Calculated properties

We ran r2SCAN on ordered W0.75Mo0.25TiSi2 (Pm) (ε_biax = +1.6% in the (010) plane) and found that its calculated band-gap energy is 0.00 eV.
When In4NPAs2 (I-4) is calculated with PBEsol, the calculated band-gap energy is 0.00 eV.
When YAlO3 (I4/mcm) is calculated with r2SCAN, the calculated band-gap energy is 4.23 eV.
We ran HSE03 on Pb2SSe (P4/mmm) and found that its calculated band-gap energy is 0.48 eV. When PbS0.5Se0.5 (alloy, Fm-3m) is measured, the band gap is 0.33 eV (300 K).
When Ge4SSe2Te (Cm) is calculated with PBEsol, the calculated band-gap energy is 0.26 eV.
We ran PBEsol+D3(BJ) on SrMg2CO (P3m1) and found that its calculated band-gap energy is 0.00 eV.
We ran rev-vdW-DF2 on WTi3Se2Te6 (P3m1) (keeping the WMo3Se2Te6 lattice) and found that its calculated band-gap energy is 0.00 eV.
We ran HSE06 on a 2D sheet of ordered SnS0.5Se1.5 (remark: doubtful: the cells may differ in a second way, such as a distortion that only some of them made, so their differences needn't come from the stated change) and found that its calculated band-gap energy is 1.53 eV.
When Ni (I4/mmm) (pressurized to 8 GPa) is calculated with LDA, the calculated band-gap energy is 0.00 eV. As measured, Ni (phase not stated) at ambient pressure has a band gap of 0 eV (a metal, no gap).
When CoFe2O4 (Fd-3m) (pressurized to 5 GPa) is calculated with optB86b-vdW, the calculated band-gap energy is 0.00 eV.
When ordered Cd0.75Zn0.25S0.25Se0.75 (Cm) (ε_biax = +1% in the (001) plane) is calculated with HSE06@PBE, the calculated band-gap energy is 1.54 eV.
We ran LDA on stannite Cu2HgGeS4 (I-42m) (+2.25% biaxial strain in the (001) plane) (remark: doubtful: the gap is so narrow that the bands may be crossed or inverted) and found that its calculated band-gap energy is 0.02 eV. As measured, unstrained Cu2HgGeS4 (high-temperature orthorhombic, Pmn21) has a band gap of 1.6 eV.
We ran PBE on BaSi6N8 (Imm2) and found that its calculated band-gap energy is 3.26 eV.
We ran PBEsol on MoSi7C8 (R3m) (uniaxial [0001] strain of +1%, laterally clamped) and found that its calculated band-gap energy is 0.00 eV.
When wurtzite MgTe (pressurized to 3 GPa) is calculated with GW (G0W0@PBE), the calculated band-gap energy is 4.08 eV. When MgTe (β, wurtzite, P63mc) at ambient pressure is measured, the band gap is 3.49 eV (direct).
We ran PBEsol on chalcopyrite CuAlSe2 (I-42d) and found that its calculated band-gap energy is 0.92 eV. When it is measured, the band gap is 2.67 eV (direct).
When Sr2ZrTiO6 (I4/m) is calculated with PW91, the calculated band-gap energy is 2.59 eV.
We ran PBEsol on IrPd2NiGe2 (P-4m2) (uniaxial [100] strain of +2.4%, laterally clamped) and found that its calculated band-gap energy is 0.00 eV.
We ran HSE06@PBE on HfSi3O8 (R3m) and found that its calculated band-gap energy is 6.11 eV.
When CuAlAsCl (R3m) is calculated with PBE+D3, the calculated band-gap energy is 0.00 eV.
When Sr2NbTiO6 (P4/mmm) (ε_biax = -1.5% in the (001) plane) is calculated with AM05+U, the calculated band-gap energy is 0.00 eV.
We ran PW91 on Hf2ZrC3 (P-3m1) and found that its calculated band-gap energy is 0.00 eV.
We ran PBE on ordered Ba0.5Ca0.5HfO3 (I-42m) (pressurized to 4.5 GPa) and found that its calculated band-gap energy is 4.16 eV.
We ran PBE on AlGaNAs (R3m) and found that its calculated band-gap energy is 0.00 eV.
We ran HSE06@PBE on Li2HfWO6 (R3) (+2.4% uniaxial strain parallel to [0001]) and found that its calculated band-gap energy is 4.80 eV.
We ran PBEsol on LiPd4AuAl2 (R-3m) and found that its calculated band-gap energy is 0.00 eV.
When corundum-type In2O3 (R-3c) (ε_biax = -1.5% in the (0001) plane) is calculated with PBEsol, the calculated band-gap energy is 1.20 eV. When unstrained In2O3 (corundum type, R-3c) is measured, the band gap is 3.0 eV (approximate).
When TiSiO4 (P6_3mc) ((0001) biaxial strain, ε∥ = +1%, ε⊥ = 0) is calculated with revPBE, the calculated band-gap energy is 4.02 eV.
When Ca3VO4 (Pm-3m) is calculated with r2SCAN, the calculated band-gap energy is 2.52 eV.
We ran LDA (VWN) on CaGa4 (I4/mmm) (keeping the NaGa4 lattice) and found that its calculated band-gap energy is 0.00 eV.
When a 2D sheet of TaAsBr is calculated with rVV10, the calculated band-gap energy is 0.00 eV.
We ran HSE06 on HfSnO4 (P-3m1) and found that its calculated band-gap energy is 3.76 eV.